Calculated properties

Q: What does PBEsol give for EuHfO2S [P4/mmm]?
A: The mass density is 7.823 g/cm³, the avg. NN distance rNN is 2.303 Å, the a is 4.076 Å, the lattice parameter c is 5.041 Å and the ⟨dNN⟩ (Hf site, 4-fold coordination) is 2.038 Å.

Task: estimate the r2SCAN result for MgZnGe2O6 [Cm] (remark: doubtful: it includes the strain energy of another functional's geometry).
Answer: ΔEf -2.0 eV/atom

Task: estimate the PBE result for Fe4CoPt3 [I4/mmm] (+1.2% biaxial strain in the (001) plane).
Answer: out-of-plane strain ε⊥ for the (001) orientation -1.419 %

Task: estimate the PBE result for RuNbO4 [Cmmm] ((100) plane strained biaxially by +1.6%).
Answer: mean atomic volume 12 Å3/atom

Task: estimate the TPSS result for C [Fd-3m].
Answer: mean atomic volume 6 Å3/atom
In the lab, it shows a volume of 5.67 Å³/atom (diffraction).

Task: estimate the PBE result for Ba2TiMnO6 [P4/mmm] (remark: not the ground state).
Answer: ΔEf -2.6 eV/atom

Task: estimate the PBE result for TiVO4 [Pmc21] ((001) plane strained biaxially by -1%).
Answer: a 3.771 Å, lattice parameter b 8.708 Å, lattice parameter c 5.958 Å, mass density 2.764 g/cm³, avg. NN distance rNN 1.816 Å and shortest O–neighbor distance in the first coordination shell 1.733 Å

Q: What does SevenNet-l3i5 (machine-learned potential) give for BaSrCoNiO5 [Pmmm] ((100) plane strained biaxially by -3%)?
A: The E(ε) − E(0) is 13.91 meV per atom and the mean in-plane stress σ∥ (positive = tensile) is -5.519 GPa.

Task: estimate the r2SCAN result for Y3InN4 [C2/m] (C2/m ordering, 46% unlike pairs).
Answer: ΔEf -1.5 eV/atom

Q: What does PBE give for Sr2TiSnO6 [I4/m] (+2.4% (001) biaxial strain, out-of-plane dimension fixed)?
A: The avg. NN distance rNN is 2.145 Å, the shortest Sn–neighbor distance in the first coordination shell is 2.078 Å and the longest Sn bond length in the first coordination shell is 2.111 Å.

Task: estimate the CHGNet 0.3.0 (machine-learned potential) result for ScTaO4 [Cmc21].
Answer: mean atomic volume 13 Å3/atom

Q: What does PET-OMAD-S (machine-learned potential) give for ZrTiSi2 [Pmn21] (remark: without LO-TO splitting)?
A: The maximum zone-center phonon frequency (no LO-TO splitting) is 426 cm⁻¹.

Task: estimate the r2SCAN result for chalcopyrite-type ZnGeP2 ((001) plane strained biaxially by -1%).
Answer: a 5.388 Å, lattice parameter c 10.82 Å, mass density 4.228 g/cm³, avg. NN distance rNN 2.331 Å, shortest P–neighbor distance in the first coordination shell 2.325 Å and longest P bond length in the first coordination shell 2.347 Å
When unstrained ZnGeP2 (I-42d) is measured, the density is 4.12 g/cm³ (single crystal). When unstrained ZnGeP2 (chalcopyrite, I-42d) is measured, a = 5.465, c = 10.771 Å.

Q: What does r2SCAN give for stannite-type Cu2HgGeS4 ((001) plane strained biaxially by +0.75%)?
A: The mean atomic volume is 20 Å3/atom.
In experiments on unstrained Cu2HgGeS4 (I-42m), the volume is 19.84 Å³/atom (diffraction).

Q: What does PBE give for a two-dimensional structure of GeSb2Se2Te2 (remark: doubtful)?
A: The electron affinity is 5.0 eV.

Q: What does r2SCAN give for 10H-ZnS [P63mc] (+0.8% biaxial strain in the (0001) plane)?
A: The a is 3.839 Å, the lattice parameter c is 30.98 Å, the mass density is 4.091 g/cm³, the avg. NN distance rNN is 2.337 Å, the shortest S–neighbor distance in the first coordination shell is 2.335 Å and the longest S bond length in the first coordination shell is 2.345 Å.
Experiment gives unstrained ZnS (wurtzite 10H, P63mc) a = 3.824, c = 31.2 Å. Experiment gives unstrained ZnS (α (hexagonal), P63mc) a density of 4.09 g/cm³ (theoretical density).

Q: What does r2SCAN give for Cs2Co2Ga2O7 [C2/m]?
A: The maximum site-projected spin moment is 2.880 Bohr magnetons.

Task: estimate the SevenNet-l3i5 (machine-learned potential) result for MnCoPd3Ni3 [Pmm2] (remark: without LO-TO splitting).
Answer: maximum zone-center phonon frequency (no LO-TO splitting) 249 cm⁻¹

Q: What does PBEsol give for MgZnW2O8 [P2]?
A: The mean atomic volume is 11 Å3/atom.

Q: What does PBE give for CoNiGe2 [Pmc21]?
A: The near-Fermi-level density of states (DOS, window half-width ≈ 0.2 eV) is 0.335 states/eV per atom.

Q: What does CHGNet 0.3.0 (machine-learned potential) give for Al5GaAs4Sb2 [P1] ((100) plane strained biaxially by -1%)?
A: The E(ε) − E(0) is 0.720 meV per atom and the mean in-plane stress σ∥ (positive = tensile) is -0.413 GPa.

Q: What does PBEsol give for ordered GaTe0.5Se0.5 [P3m1] (remark: doubtful: the gap is so narrow that the bands may be inverted)?
A: The harmonic mean of the directional hole effective masses is 0.090 m₀.

Q: What does PET-OMat-S (machine-learned potential) give for BaLi2Se2 [I4/mmm]?
A: The ΔEf is -1.5 eV/atom.

Task: estimate the SevenNet-l3i5+D3(BJ) (machine-learned potential) result for Ca2TiSiO6 [P4/mmm].
Answer: G_VRH 119.3 GPa, E_Hill 301.5 GPa, c11 388.1 GPa, c12 101.4 GPa, c13 152.6 GPa and c33 322.1 GPa
Experiment gives Ca2TiSiO6 (Fm-3m) a shear modulus of 109 GPa (ultrasonic interferometry).

Task: estimate the GW (G0W0 from PBEsol) result for zinc-blende BeSe [F-43m] (+1% uniaxial strain parallel to [110]).
Answer: calculated direct gap Eg,dir 5.642 eV
In the lab, unstrained BeSe (zincblende, F-43m) shows a smallest direct gap of 5.5 eV (direct gap at zone centre).

Task: estimate the GFN1-xTB (tight binding) result for CaF2-type NiSi2 (+1.2% uniaxial strain parallel to [001]).
Answer: E(ε) − E(0) -0.204 meV per atom and uniaxial normal stress (compression negative) -0.209 GPa

Task: estimate the LDA result for La2Ag2Ge3O10 [I4/mmm].
Answer: mean atomic volume 12 Å3/atom

Task: estimate the PBEsol result for ordered Mg0.4Zn0.6O [Imm2] (-1.5% uniaxial strain parallel to [100]).
Answer: calculated Eg 1.5 eV
In the lab, Mg0.4Zn0.6O (alloy, wurtzite, P63mc) shows an optical gap of 4.35 eV (film, 298 K, direct-gap plot, excitonic edge, barrier layer, optical transmittance).

Q: What does r2SCAN give for CrS2 [P-3m1]?
A: The magnetic moment per atom is 0.7 μ_B/atom.

Task: estimate the PBE result for rock-salt TiN (+1% uniaxial strain parallel to [001]) (remark: without LO-TO splitting).
Answer: maximum zone-center phonon frequency (no LO-TO splitting) 511 cm⁻¹

Q: What does PBE give for WO3 [Pm-3m] (+1.2% uniaxial strain parallel to [111]) (remark: doubtful)?
A: The lowest optical phonon frequency at Γ (imaginary shown as negative) is -312.3 cm⁻¹.

Q: What does PW91 give for LuIn2Si [P4/mmm] (remark: doubtful)?
A: The near-Fermi-level density of states (DOS, window half-width ≈ 0.2 eV) is 0.399 states/eV per atom.